Simulation summary

sulvanite-type TaCu3S4 [P-43m] by r²SCAN -> computed E_g (direct) 2.54 eV, computed band gap with SOC 2.04 eV; vs expt.: band gap 2.83 eV (powder, optical spectroscopy)